DFT results

Q: What does rev-vdW-DF2 give for CuAgAl2C2O2Cl8 in P1?
A: The calculated smallest valence-to-conduction band gap at the same k-point is 3.592 eV.

Task: estimate the GGA-PBEsol result for BaZnTiSe<sub>4</sub> in P4/nbm.
Answer: volume per atom 28.3 A^3/atom

Task: estimate the optB88-vdW result for W<sub>2</sub>VSi<sub>6</sub> in Fmmm (remark: doubtful: it includes the strain energy of another functional's geometry).
Answer: heat of formation -0.21 eV per atom

Task: estimate the HSE06+D3(BJ) result for BiSbTe<sub>3</sub> in Pmn2<sub>1</sub>.
Answer: calculated energy gap 0.79 eV

Task: estimate the GGA-PBEsol result for Al2PSb in R3m (-4.5% biaxial strain in the (10-10) plane).
Answer: energy relative to the unstrained structure 42.36 meV/atom and ⟨σ<sub>∥</sub>⟩ (tension positive) -6.061 GPa

Q: What does vdW-DF3-opt1 give for Rh in I4/mmm?
A: The near-Fermi-level density of states (DOS, window half-width ≈ 0.2 eV) is 1.495 states/eV per atom and the average electron speed at the Fermi level is 5.272 10⁵ m/s.

Task: estimate the HISS result for NiPd5In2Sn4 in Immm.
Answer: volume per atom 19.6 A^3/atom

Q: What does optB86b-vdW give for NiPtCl<sub>6</sub> in R-3?
A: The magnetic moment is 0.26 μB/atom.

Task: estimate the rev-vdW-DF2 result for Bi<sub>2</sub>S<sub>3</sub> in R-3c (+1.6% [0001] uniaxial strain).
Answer: volume per atom 28.6 A^3/atom
Experimentally, unstrained Bi2S3 (Pnma) has a volume of 24.91 Å³/atom (diffraction).

Q: What does r²SCAN give for PrAuSi in P6<sub>3</sub>mc?
A: The heat of formation is -0.98 eV per atom.

Q: What does HSE give for Ca<sub>2</sub>Rh<sub>3</sub>Co<sub>2</sub>B<sub>4</sub> in Fmmm?
A: The near-Fermi-level density of states (DOS, window half-width ≈ 0.4 eV) is 0.235 states/eV per atom.

Q: What does PET-OMAD-S (machine-learned potential) give for Mg2LaAg in F-43m?
A: The isotropic shear modulus μ (Hill approximation) is 8.41 GPa, the polycrystalline Young's modulus (Hill) is 23.68 GPa, the C<sub>11</sub> is 50.14 GPa, the C<sub>12</sub> is 38.68 GPa, the C<sub>44</sub> is 10.88 GPa and the ν<sub>VRH</sub> is 0.407.